MgTaIr2 (I4/mmm) by PET-OMat-S (machine-learned potential) => formation enthalpy -0.6 eV atom⁻¹
Mg$_2$CdZnTe$_2$Se$_2$ (Pmm2, No. 25) by vdW-DF3-opt1 => volume 29 Å^3/atom
WO$_3$ (P2$_1$/c, No. 14), +1.2% shear strain between [001] and [010] by DFT (r2SCAN) (remark: doubtful: two programs disagree under PBEsol) => average nearest-neighbour interatomic distance 1.787 Å, d$_{min}$(O–first shell) 1.751 Å
Mn2AlB2 MAB phase (Cmmm), +1% uniaxial strain along [100] by DFT (LDA) => density of states N(E) averaged over approximately E$_F$ ± 0.2 eV 0.654 states/eV per atom, spin polarization P close to the Fermi level 18.46 %, largest atomic spin magnetic moment 0.301 Bohr magnetons; vs observed: unstrained Mn2AlB2 (Cmmm): ordered moment = 0.71 μB (for Mn, 1.6 K, neutron powder diffraction)